Calculated properties

orthorhombic Ba3LaRuZnO8 in #38 by HSE06 hybrid DFT -> highest spin moment of any atom 2.094 μB
Hf3ZrN in Pm-3m by AM05 -> theoretical Eg 0.0 eV
monoclinic Sn4GeS4Se6 in #8, 2D slab, 1 layer by r²SCAN+D3(BJ)-ATM -> E_vac − E_CBM 5.4 eV
Sc3Hf2N4 in C2/m, (001) surface, 6.7 Å film by GGA-PBEsol -> density of electronic states g(E) within roughly 0.2 eV on either side of the Fermi level 0.717 states/eV per atom
orthorhombic lithium tetraselenophosphate in #31 by r2SCAN meta-GGA -> VRH shear modulus G 11.33 GPa, aggregate Young's modulus Y (VRH) 29.92 GPa, isotropic Poisson ratio (VRH) 0.321, longitudinal wave velocity of the polycrystalline aggregate 3.610 km s⁻¹, speed of sound (shear waves, polycrystal) 1.855 km s⁻¹, θD^el 216.9 K
orthorhombic Ba2Ga4PSe7 in #21, close pair by MACE-MPA-0 (machine-learned potential) -> defect pairing energy (negative when pairing is favourable) 0.111 eV
MoWO6 in P1 by HSE06+BSE -> Eb^exc of the direct-exciton ground state 0.466 eV
orthorhombic thallium fluoride in #59, (010) face, 8.9 Å film by HSE06 hybrid DFT -> surface energy σ 0.1 J/m2
tetragonal NbAgIn2 in #123, Mg at the Ag position, 1 in 8 by GGA-PBEsol -> substitutional energy 0.1 eV
orthorhombic ErSeO3Cl in #62, (010) face, 10.4 Å film by HSEsol -> IP 8.2 eV
monoclinic BiSb3Te3 in #12, S at the Te position (next to 3 Sb), 1 in 18 by rVV10 -> substitutional energy -0.2 eV
monoclinic HfSnS4 in #11, 2D slab, 1 layer by rev-vdW-DF2 -> IP 6.7 eV
W3Mo3Al2 in Pmm2, Si substituting for Al (site 1 of 2), 1 in 8 by r2SCAN meta-GGA -> density of electronic states g(E) within roughly 0.4 eV on either side of the Fermi level 0.414 states/eV per atom
Ga4TeSeS2, 2D slab by HSE06 hybrid DFT (remark: doubtful) -> IP 6.1 eV
trigonal Nb4WC2N3 in #156, F at the C position (site 1 of 2), 1 in 8 by r²SCAN+rVV10 -> substitutional energy -2.4 eV
HfCo2Ga in P63/mmc by GGA-PBEsol -> ΔEf -0.4 eV/atom
tetragonal Cu8Ge in #139, (100) face, 3.8 Å film by GGA-PBEsol -> surface energy σ 1.8 J/m2
corundum-type vanadium sesquioxide in #167, S at the O position, 1 in 24 by GGA-PBEsol -> density of electronic states g(E) within roughly 0.4 eV on either side of the Fermi level 0.582 states/eV per atom, highest spin moment of any atom 1.006 μB
trigonal Sc4C2F3 in #164, 2D slab, 1 layer by HSE06+D3(BJ) (remark: doubtful: it includes the strain energy of another functional's geometry) -> ΔEf -2.2 eV/atom
orthorhombic MgAlInTe4 in #40 by PET-OMAD-S (machine-learned potential) -> VRH shear modulus G 13.57 GPa, aggregate Young's modulus Y (VRH) 35.15 GPa, highest zone-center phonon frequency of the computed cell 318.4 1/cm, formation energy referenced to the Ama2 phases of MgAl2Te4 and MgIn2Te4 2.911 meV per atom, isotropic Poisson ratio (VRH) 0.295, longitudinal wave velocity of the polycrystalline aggregate 3.092 km s⁻¹
C14 Laves phase Na2Ba, In at the Na position (site 1 of 2), 1 in 24 by r2SCAN meta-GGA -> a 7.306 Å, c-axis lattice parameter 11.84 Å, doped-site bond distance d_avg, averaged over the 6 nearest neighbours 3.533 Å, relative change in volume per atom -3.157 %
KBiS2 in P-3m1 by HSE06 hybrid DFT -> theoretical largest energy gap near the Fermi level 1.940 eV, theoretical energy gap between occupied and unoccupied states 1.940 eV; vs experiment: KBiS2 (R-3m): band gap = 1.55 eV (powder, diffuse reflectance)
Hf2NbAl in P4/mmm, neutral Hf vacancy, 32-atom cell, from the pure elements by r²SCAN+SOC (remark: doubtful: it includes the strain energy of another functional's geometry) -> formation energy E_f 2.7 eV
tantalum carbosulfide, Nb at the Ta position in a sheet, 1 in 14 by rev-vdW-DF2 -> density of electronic states g(E) within roughly 0.4 eV on either side of the Fermi level 0.272 states/eV per atom
ZnSiO3 in Ibam, Ga substituting for Si, 1 in 8 by r²SCANh -> theoretical largest energy gap near the Fermi level 3.473 eV, theoretical energy gap between occupied and unoccupied states 1.338 eV, net μ_spin per cell 1 μB, highest spin moment of any atom 0.447 μB
trigonal TiSi2C3 in #156, (11-20) face, 7.8 Å film by r2SCAN meta-GGA -> E_vac − E_CBM 3.9 eV
TiPdGe in P-6m2, (11-20) surface, 10.6 Å film by SevenNet-l3i5 (machine-learned potential) -> surface energy σ 1.3 J/m2
rhombohedral Sc4RuInGa2 in #166 by HSE06 hybrid DFT -> density of electronic states g(E) within roughly 0.4 eV on either side of the Fermi level 0.307 states/eV per atom
monoclinic Cu2CdSiSe2Te2 in #5, Sb at the Si position, 1 in 5 by r2SCAN meta-GGA (remark: doubtful: the moment doesn't fit the electron count, so bands are partly filled on this k-mesh) -> net μ_spin per cell 0.500 μB, highest spin moment of any atom 0.075 μB
rhombohedral Sc3ZnN in #167, (10-10) face, 3.5 Å film by HISS -> theoretical Eg 0.0 eV
monoclinic Al6P5Sb in #5, (100) face, 11.8 Å film by HSE06 hybrid DFT -> surface energy σ 1.0 J/m2
tetragonal La2Ag3CuSn4 in #115, neutral Ag-on-Sn antisite defect (site 2 of 3), 30-atom cell, from the pure elements by GGA-PBEsol -> formation energy E_f 0.5 eV